Computed values

When unstrained ZrPd2Al (Heusler, Fm-3m) is measured, the band gap is 0 eV (a metal, no gap). Calculations on ZrPd2Al (Fm-3m) (on the lattice of ZrPd2In) with DFT-HSE06 yield a theoretical E_gap of 0.00 eV.

Experiment gives SrTa2O6 (Pnma) a band gap of 4.4 eV (powder, diffuse-reflection absorption spectroscopy). Calculations on SrTa2O6 (P-31m, no. 162) with DFT-PBEsol yield a theoretical E_gap of 4.34 eV.

Calculations on Ga7NP3As3 (R3m, no. 160) with DFT (LDA) yield a theoretical E_gap of 0.00 eV.

Calculations on Ga2Al3As3Sb2 (Imm2, no. 44) with DFT-HSE06 yield a theoretical E_gap of 1.42 eV.

Calculations on W3Zn (Pm-3n, no. 223) (on the lattice of Nb3Zn) with HSEsol yield a theoretical E_gap of 0.00 eV.

With GLLB-SC, we obtain for Mg2SeTe (P3m1) (-0.5% biaxial strain in the (0001) plane) a theoretical E_gap of 3.68 eV.

Calculations on GaAl3As2BiSb (Cm) with DFT-HSE06 yield a theoretical E_gap of 0.69 eV.

Calculations on NaCa3Zn2 (P4mm, no. 99) (on the lattice of SrCa3Zn2) with PBEsol+U yield a theoretical E_gap of 0.00 eV.

With DFT-HSE06, we obtain for Ag2MnInO4 (C2/m, no. 12) (remark: doubtful) a theoretical E_gap of 1.74 eV.

Calculations on Hg4Zn2SeTe5 (Cm, no. 8) with DFT-HSE06 yield a theoretical E_gap of 0.38 eV.

With DFT-HSE06, we obtain for Heusler HfCu2Al a theoretical E_gap of 0.00 eV.

When unstrained HgS (red HgS, P3121) is measured, the band gap is 2.1 eV. Calculations on HgS (Pmmn, no. 59) (on the lattice of HgSe) with DFT-HSE06 yield a theoretical E_gap of 0.77 eV.